First-principles data

* Tl2MnSnS4 (#121): r²SCAN maximum zone-centre vibrational frequency of the computational cell 356.3 cm-1
* In2Ga2N3As (#25), +1.2% isotropic strain within the (010) plane: GGA-PBEsol cell volume per atom 16 A^3/atom
* W2Se3Te (#156), -1.5% isotropic strain within the (0001) plane: rVV10 (remark: without LO-TO splitting) maximum zone-center phonon frequency (no LO-TO splitting) 288 cm-1
* MnPt2Ga (P4/mmm): GGA-PBEsol (remark: not the ground state) cell volume per atom 14 A^3/atom
* Cd5Zn (P-6m2): HSE06 density of states within about 0.2 eV of the Fermi energy 0.221 states/eV per atom
* ZnScSe2 (P4/mmm): HISS density of states within about 0.2 eV of the Fermi energy 0.312 states/eV per atom, Fermi-surface average of v_F 8.080 10⁵ m/s
* PbCdSnS3 (#156), -1.5% isotropic strain within the (0001) plane: SevenNet-0 (machine-learned potential) cell volume per atom 24 A^3/atom
* Al5Sn (#65): r²SCAN room-temperature resistivity 5 μΩ cm
* CaMn2P2 (#164), uniaxial [0001] strain of +0.75%: TPSS density of states within about 0.2 eV of the Fermi energy 0.610 states/eV per atom, spin polarisation near the Fermi level 18.21 %, maximum site-projected spin moment 2.136 μ_B [observed: unstrained CaMn2P2 (P-3m1): ordered moment = 4.2 μB (single crystal, for Mn, 6 K, single-crystal neutron diffraction)]
* KMg2Cd2As3 (#166): PET-OMat-S (machine-learned potential) (remark: without LO-TO splitting) maximum zone-center phonon frequency (no LO-TO splitting) 312 cm-1
* Rb2Cu2SeTe (#187): r²SCAN enthalpy of formation -0.7 eV per atom
* GeSi11 (#115): r²SCAN cell volume per atom 20 A^3/atom
* IrRu3 (#194): PET-OMAD-S (machine-learned potential) cell volume per atom 13 A^3/atom
* WAlS4 (Cmmm): HSE06 cell volume per atom 19 A^3/atom
* WMoSiGe3 (#8), under uniaxial strain of +1% in the [100] direction, other dimensions fixed: HSE06 calculated energy band gap 0.0 eV
* LuCo2BGe (I4mm), on the lattice of LaCo2BGe: r²SCAN density of states within about 0.2 eV of the Fermi energy 0.513 states/eV per atom, free-carrier plasma energy averaged over all directions 3.641 eV, ab-plane unscreened plasma frequency 3.273 eV, ħω_p,c 4.284 eV, product of resistivity and electron mean free path, averaged over directions 14.86 10⁻¹⁶ Ω m², ρλ figure of merit for basal-plane transport 18.95 10⁻¹⁶ Ω m²
* V6AlSn (#38): r²SCAN unit-cell parameter a 4.330 Å, b 5.934 Å, cell length c 8.987 Å, crystal density 6.492 g/cm^3, average nearest-neighbour interatomic distance 2.563 Å
* AsSb3Se2Te4 (#160): HSE06+D3(BJ) calculated minimum direct energy gap 0.358 eV
* 3R-WS2 (#160), uniaxial [1-100] strain of -0.8%: rVV10 frequency of the lowest Γ-point optical mode (negative values denote imaginary frequencies) 280.5 cm-1
* In4AsP2Te (#65): GGA-PBEsol Debye temperature Θ_D from the average sound velocity 273.6 K
* BaRhCoP2 (#119): WC cell volume per atom 18 A^3/atom
* ZrNbGe2Sb2 (P4mm), -3% biaxial strain in the (001) plane: GGA-PBEsol frequency of the lowest Γ-point optical mode (negative values denote imaginary frequencies) 111.6 cm-1
* WSi3C4 (#38): HSE06 Debye temperature Θ_D from the average sound velocity 691.3 K
* MnFeInGa (#47): MS-PBEl total magnetic moment per atom 1.4 Bohr magnetons per atom